Calculated properties

DyWB4 in Pbam was studied in r2SCAN+rVV10, where its formation enthalpy equals -0.67 eV atom⁻¹. Within r2SCAN+rVV10, tetragonal CaIn2Bi in P4/mmm, tetragonal is found to have a cell volume per atom of 27.4 Å3/atom. tetragonal TiBi2 in I4/mcm, tetragonal was studied in DFT-r2SCAN, where its cell volume per atom equals 24.4 Å3/atom. Within DFT-r2SCAN, cubic Hf4Os7Ge6 in Im-3m, cubic is found to have a formation enthalpy of -0.50 eV atom⁻¹. Within G0W0 from r2SCAN, cubic PbPo in Fm-3m, cubic (atoms: as cut, against: InP) is found to have a computed G₀W₀ gap of 0.73 eV. monoclinic BiScSe3 in P21/m, monoclinic was studied in DFT-r2SCAN, where its high-frequency dielectric constant ε∞ (r2SCAN) equals 10.15. Cu16Ga15CrSe24S8 in P1 was studied in DFT-r2SCAN, where its mass density equals 5.28 g/cc, its decomposition energy ΔEd (compound minus competing phases) equals 19 meV atom⁻¹ and its E_coh equals 3.61 eV atom⁻¹. Within DFT-r2SCAN, Li2BrCl in R-3m is found to have a formation enthalpy of -1.89 eV atom⁻¹. Experimentally, ZnIn2Te4 (I-4) has a smallest direct gap of 1.87 eV (reflectivity) and a band gap of 1.4 eV (indirect, photoconductivity). defect chalcopyrite ZnIn2Te4 was studied in DFT-HSE06, where its computed direct gap Eg^dir equals 1.73 eV and its computed SOC-corrected band gap equals 1.42 eV. Within DFT-r2SCAN, an orthorhombic LaNi3Ge2(101) slab in Imma, orthorhombic (no spin) is found to have a work function of 3.67 eV. When ScRu (Pm-3m) is measured, the volume is 16.43 Å³/atom (diffraction). B2 ScRu in Pm-3m, cubic was studied in DFT-r2SCAN, where its cell volume per atom equals 16.3 Å3/atom. monoclinic Ag2HgGeTe2Se2 in C2, monoclinic was studied in r2SCAN+rVV10, where its mass density equals 6.61 g/cc, its decomposition energy ΔEd (compound minus competing phases) equals 32 meV atom⁻¹ and its E_coh equals 2.85 eV atom⁻¹. monoclinic Cu2CdGeTe2Se2 in C2, monoclinic was studied in DFT-r2SCAN, where its mass density equals 5.84 g/cc, its decomposition energy ΔEd (compound minus competing phases) equals 21 meV atom⁻¹ and its E_coh equals 3.10 eV atom⁻¹. When LaScO3 (Pnma) is measured, the volume is 13.31 Å³/atom (diffraction). orthorhombic LaScO3 in Pnma was studied in r2SCAN, at 300 K with vibrations, where its phonon-corrected volume V at 300 K from the r2SCAN meta-GGA equals 13.46 Å3/atom. Within G0W0 from r2SCAN, rhombohedral HgCd4S5 in R3m, rhombohedral (start: r²SCAN) is found to have a lowest direct Eg^QP (G0W0 from r2SCAN) of 1.72 eV and a r2SCAN-based G0W0 direct–fundamental gap difference of 0.00 eV. trigonal Cs3Bi2I6Cl3 in P-3m1, trigonal was studied in G0W0 from r2SCAN, where its computed smallest vertical QP gap minus fundamental QP gap (G₀W₀ without e–h interaction) equals 0.08 eV. Within DFT-r2SCAN, tetragonal Lu2CoAl4Si2 in I4/mmm, tetragonal is found to have a net magnetization of 0.00 μB per atom. triclinic SrRuF6 in P-1, triclinic was studied in DFT-HSE06, where its computed energy gap equals 2.57 eV. Within an estimate of Ce³⁺'s light (r2SCAN+U ΔSCF and a learned potential's force constants, scaled to measurement), monoclinic KGd(CO3)2 in C2/c, monoclinic is found to have an estimated Ce³⁺ 5d→4f emission energy of 3.16 eV. Within DFT-r2SCAN, orthorhombic W3Mo5 in Pmm2, orthorhombic is found to have a γ (most stable face and termination) of 3.04 J m⁻² and a work function Φ for the most stable facet and termination of 4.50 eV. Within the study of doping limits (r2SCAN, against HSE06's band edges), 2-MnP4 in P-1, triclinic is found to have an n-type dopability limit below the conduction-band minimum (CBM) of -0.48 eV and a p-type doping limit above the VBM of -0.88 eV. As measured, HfO2 (phase not stated) has an electronic permittivity of 4 (from refractive index squared). Within DFT-r2SCAN, monoclinic HfO2 in P21/c, monoclinic is found to have a high-frequency dielectric constant ε∞ (r2SCAN) of 4.54. Within DFT-r2SCAN, monoclinic Zr3N4 in C2/m, monoclinic is found to have a net magnetization of 0.00 μB per atom. a tetragonal Zr2Pt(211) slab in I4/mcm, tetragonal was studied in DFT-r2SCAN, where its work function equals 4.00 eV. Within r2SCAN+rVV10, rhombohedral NaTi4Te8 in R-3m, rhombohedral is found to have a γ (most stable face and termination) of 0.18 J m⁻². The (100) surface of Th2MgGa2 in P4/mbm was studied in DFT-r2SCAN, where its work function equals 3.69 eV. Ti7VN8 in Fm-3m was studied in DFT-r2SCAN, where its maximum on-site magnetic moment equals 1.44 μ_B, its μ_0M_s equals 0.09 T, its magnitude of the spin polarisation of the Fermi-level density of states equals 17 % and its FM stabilisation energy against the most favourable competing order equals 72 meV per magnetic atom. Within DFT-r2SCAN, tetragonal Sr3PbCl8 in I4/mmm, tetragonal is found to have a mass density of 3.66 g/cc, a decomposition energy ΔEd (compound minus competing phases) of 4 meV atom⁻¹ and an E_coh of 4.01 eV atom⁻¹. Experiment gives Li2O (Fm-3m) a bulk modulus of 90 GPa (anti-fluorite). Within r2SCAN+rVV10, antifluorite Li2O is found to have a bulk elastic modulus of 89 GPa. Within DFT-r2SCAN, La3Pd4Ge4 in Immm is found to have a mass density of 7.98 g/cc, a decomposition energy ΔEd (compound minus competing phases) of -2 meV atom⁻¹, an E_coh of 4.94 eV atom⁻¹ and a DOS at EF of 0.64 per eV per atom. triclinic VS4I in P-1, triclinic was studied in DFT-r2SCAN, where its cell volume per atom equals 27.6 Å3/atom. Within DFT-HSE06, Ba2Cu(AsO4)2 in C2/m is found to have a net magnetization of 0.00 μB per atom.